According to GW (G0W0@PBE), InAl₂BP₄ (P3m1, No. 156) has a calculated lowest direct bandgap of 0.812 eV.
According to DFT-PBEsol, Al6P3As2Sb (C2) (+2.4% shear strain between [010] and [001]) has a calculated lowest direct bandgap of 0.958 eV.
At the PW91 level, cubic PbHfO3 (Pm-3m) shows a calculated lowest direct bandgap of 2.460 eV. In experiments on PbHfO3 (perovskite, Pbam), the band gap is 3.4 eV (optical measurement).
According to hybrid DFT (HSE06), LiBiHfSnO₆ (F4̄3m, No. 216) (pressurized to 9 GPa) has a calculated lowest direct bandgap of 2.591 eV.
At the DFT-PBEsol level, In₂PO₅ (P1̄, No. 2) ((001) plane strained biaxially by -1.5%, remaining dimensions unchanged) shows a calculated lowest direct bandgap of 2.748 eV.
According to DFT-PBEsol, ordered Sr₀.₅Ca₀.₅TiO₃ (Fm3̄m, No. 225) has a calculated lowest direct bandgap of 1.871 eV.
At the PBE0 level, AgGaTe2 (I-42d) shows a calculated lowest direct bandgap of 1.535 eV. In the lab, it shows a band gap of 1.35 eV (chalcopyrite).
According to DFT-PBEsol, a 2D sheet of tin diselenide (using the SnS₂ cell parameters) has a calculated lowest direct bandgap of 1.055 eV.
At the HSE06@PBE level, vacancy-ordered double perovskite cesium tellurium iodide shows a calculated lowest direct bandgap of 2.151 eV.
According to DFT-PBE, CuGaW₂O₈ (P2, No. 3) ((001) plane strained biaxially by +3%, remaining dimensions unchanged) has a calculated lowest direct bandgap of 0.562 eV.
At the LAK level, a 2D sheet of ordered Hf₀.₅Zr₀.₅S₂ shows a calculated lowest direct bandgap of 1.689 eV.
According to DFT-PBEsol, a sheet of ZrSSe has a calculated lowest direct bandgap of 1.195 eV.
According to PBEsol+D3, Al₂B₄N₅P (Amm2, No. 38) has a calculated lowest direct bandgap of 0.883 eV.
At the HSE06@PBE level, In2GaAlN4 (Pm) shows a calculated lowest direct bandgap of 1.729 eV.
At the DFT (r2SCAN) level, LaYAl₂O₆ (R32, No. 155) shows a calculated lowest direct bandgap of 5.149 eV.
At the hybrid DFT (HSE06) level, a sheet of ScTeI shows a calculated lowest direct bandgap of 2.728 eV.
According to DFT-PBE, ScGaN2 (I41/amd) has a calculated lowest direct bandgap of 1.537 eV.
At the GW (G0W0@PBE) level, gallium nitride (P6̄m2, No. 187) shows a calculated lowest direct bandgap of 2.554 eV. Measurements on GaN (P63mc) find a band gap of 3.4 eV (bulk).
At the LAK level, Cd5HgS5Se (P3m1) shows a calculated lowest direct bandgap of 1.173 eV.
At the rev-vdW-DF2 level, Lu₄Ti₃O₁₂ (R3̄, No. 148) (pressurized to 16 GPa) shows a calculated lowest direct bandgap of 2.678 eV.
According to GW (G0W0@PBE), ordered Cd₀.₅Hg₀.₅S (P3m1, No. 156) (+2% uniaxial deformation along [0001]) has a calculated lowest direct bandgap of 0.672 eV.
According to HSE06@PBE, thallium gallium disulfide (P3m1, No. 156) has a calculated lowest direct bandgap of 1.123 eV. Experiment gives TlGaS2 (monoclinic, C2/c) a smallest direct gap of 2.62 eV (single crystal, low temperature, exciton peak plus estimated exciton binding energy, exciton absorption).
At the HSE06@PBE level, strontium peroxide (I4/mmm, No. 139) shows a calculated lowest direct bandgap of 4.875 eV.
At the rev-vdW-DF2 level, RuPtP₂F₂ (P3m1, No. 156) (pressurized to 1.5 GPa) shows a calculated lowest direct bandgap of 1.052 eV.
According to DFT-PBEsol, yttrium tantalate (P4̄m2, No. 115) has a calculated lowest direct bandgap of 2.829 eV. Experimentally, YTaO4 (C2/c) has a band gap of 5.0 eV (transmittance).
According to hybrid DFT (HSE06), ordered PbHf₀.₅Ti₀.₅O₃ (R3m, No. 160) has a calculated lowest direct bandgap of 4.237 eV.
According to HSE06@PBE, InAlN2 (P3m1) (+2.4% shear strain between [1-100] and [0001]) has a calculated lowest direct bandgap of 1.233 eV. Experiment gives Al0.5In0.5N (alloy, wurtzite, P63mc) an optical gap of 2.56 eV (film, sputtered on sapphire, degenerate n-type 10^20-10^21 cm-3, Burstein-Moss shifted).
According to HSE06@PBE, In2S3 (R-3c) has a calculated lowest direct bandgap of 1.867 eV. In the lab, In2S3 (β, I41/amd) shows a smallest direct gap of 2.03 eV (300 K, optical).
At the GW (G0W0@PBEsol) level, argutite (germanium dioxide) ((001) plane strained biaxially by +1%, remaining dimensions unchanged) shows a calculated lowest direct bandgap of 3.392 eV. In the lab, unstrained GeO2 (rutile, P42/mnm) shows an optical gap of 5.35 eV (direct-allowed transition).
At the DFT-PBEsol level, hexagonal lutetium oxide (remark: doubtful) shows a calculated lowest direct bandgap of 3.816 eV. Experimentally, Lu2O3 (Ia-3) has a band gap of 5.79 eV (optical spectra).
According to r²SCAN+rVV10, ordered Sn₀.₅Si₀.₅O₂ (C222₁, No. 20) has a calculated lowest direct bandgap of 3.567 eV.
At the vdW-DF-cx level, WSSe (P3̄m1, No. 164) shows a calculated lowest direct bandgap of 1.710 eV. In experiments on WSSe (alloy, P63/mmc), the optical gap is 1.77 eV (1 layer, micro-photoluminescence peak).